[r2SCAN meta-GGA] LiLaScCd (F-43m): mean atomic volume = 26.0 Å3/atom
[GGA-PBEsol] cubic perovskite cesium cadmium chloride: mean atomic volume = 28.3 Å3/atom [experiment: volume = 28.12 Å³/atom (diffraction)]
[r2SCAN+D4] CaGa3Al (I4mm), at 8 GPa: mean atomic volume = 18.0 Å3/atom
[HSE06 hybrid DFT] AlIn3NP3 (Cm): mean atomic volume = 21.1 Å3/atom
[vdW-DF-cx] AgTeF6 (Fm-3m), +0.8% (111) biaxial strain: mean atomic volume = 20.3 Å3/atom
[GGA-PBEsol] VNi2AgS4 (P-42m), ε_[110] = +1.2%, uniaxial: mean atomic volume = 19.7 Å3/atom
[SevenNet-0+D3(BJ) (machine-learned potential)] TlBaO6I (P312): mean atomic volume = 16.8 Å3/atom
[AM05] CuNa2CsO2 (I4/mmm): mean atomic volume = 17.8 Å3/atom